Calculated properties

DFT (r2SCAN) gives Y2Fe2In (space group Cmmm) (-0.8% biaxial strain in the (010) plane) a lattice parameter a of 3.668 Å, a b lattice parameter of 13.65 Å, a c lattice constant of 4.106 Å, a D_calc of 6.532 g/cm³, an average distance from each atom to its closest neighbor of 2.575 Å and a distance from iron to the closest atom in its first coordination shell of 2.090 Å.

DFT (r2SCAN) gives PdTa₅ (space group P4/mmm, tetragonal) a lattice parameter a of 3.301 Å, a c lattice constant of 9.670 Å, a D_calc of 15.94 g/cm³ and an average distance from each atom to its closest neighbor of 2.827 Å.

DFT (r2SCAN) gives CdCu₂SeSnTe₃ (space group Cm, monoclinic) (ε_[100] = -1%, uniaxial) a lattice parameter a of 8.613 Å, a b lattice parameter of 8.713 Å, a c lattice constant of 7.453 Å, a D_calc of 5.937 g/cm³, an average distance from each atom to its closest neighbor of 2.543 Å and a distance from tellurium to the closest atom in its first coordination shell of 2.570 Å.

hybrid DFT (HSE06) gives IGZO (space group R3m, rhombohedral) a lattice parameter a of 3.315 Å, a c lattice constant of 25.85 Å, a D_calc of 6.356 g/cm³, an average distance from each atom to its closest neighbor of 1.987 Å, a distance from oxygen to the closest atom in its first coordination shell of 1.914 Å and a first-shell O bond distance (max.) of 2.191 Å. In experiments on InGaZnO4 (amorphous), the density is 5.9 g/cm³ (film, X-ray reflectivity).

DFT (r2SCAN) predicts that PtCu5 (space group P4/mmm) has a lattice parameter a of 2.710 Å, a c lattice constant of 9.943 Å, a D_calc of 11.66 g/cm³ and an average distance from each atom to its closest neighbor of 2.511 Å.

DFT (r2SCAN) gives CuHg2AlTe4 (space group Pmn21) a lattice parameter a of 8.826 Å, a b lattice parameter of 7.714 Å, a c lattice constant of 7.328 Å, a D_calc of 6.670 g/cm³, an average distance from each atom to its closest neighbor of 2.657 Å and a distance from aluminum to the closest atom in its first coordination shell of 2.633 Å.

HSE06+D3 predicts that C₇H₇IN₂Se (space group P-1, triclinic) (at 2 GPa) has a lattice parameter a of 5.110 Å, a b lattice parameter of 8.651 Å, a c lattice constant of 9.545 Å, a D_calc of 2.609 g/cm³, an average distance from each atom to its closest neighbor of 1.208 Å and a Se-site bond distance averaged over the first neighbor shell of 1.848 Å.

DFT (r2SCAN) gives Lu2BiO2 (space group I4/mmm) (at 16 GPa) a lattice parameter a of 3.652 Å, a c lattice constant of 12.38 Å, a D_calc of 11.89 g/cm³, an average distance from each atom to its closest neighbor of 2.358 Å, a distance from oxygen to the closest atom in its first coordination shell of 2.132 Å and a first-shell O bond distance (max.) of 2.132 Å. In experiments on Lu2BiO2 (I4/mmm) at ambient pressure, a = 3.808 Å (powder).

DFT (r2SCAN) predicts that BGa₂N₃ (space group Imm2, orthorhombic) (at 5 GPa) has a lattice parameter a of 2.934 Å, a b lattice parameter of 8.835 Å, a c lattice constant of 4.250 Å, a D_calc of 5.797 g/cm³, an average distance from each atom to its closest neighbor of 1.695 Å and a distance from nitrogen to the closest atom in its first coordination shell of 1.545 Å.

DFT (PBEsol) predicts that Fe₃Sn₂ (space group R-3m, rhombohedral) (ε_[0001] = +2%, uniaxial) has a lattice parameter a of 5.231 Å, a c lattice constant of 19.83 Å, a D_calc of 8.587 g/cm³, an average distance from each atom to its closest neighbor of 2.565 Å, a distance from tin to the closest atom in its first coordination shell of 2.619 Å and a first-shell Sn bond distance (max.) of 3.022 Å. Measurements on unstrained Fe3Sn2 (rhombohedral, R-3m) find a = 5.344, c = 19.845 Å.

DFT (r2SCAN) gives NiPdSi₄Ti₂ (space group Pm, monoclinic) (ε_[010] = -3.6%, uniaxial) a lattice parameter a of 4.973 Å, a b lattice parameter of 3.691 Å, a c lattice constant of 6.007 Å, a D_calc of 5.661 g/cm³, an average distance from each atom to its closest neighbor of 2.421 Å and a distance from silicon to the closest atom in its first coordination shell of 2.332 Å.

DFT (r2SCAN) gives AlAu₂GaY (space group P4/nmm, tetragonal) a lattice parameter a of 4.277 Å, a c lattice constant of 10.65 Å, a D_calc of 9.876 g/cm³ and an average distance from each atom to its closest neighbor of 2.664 Å.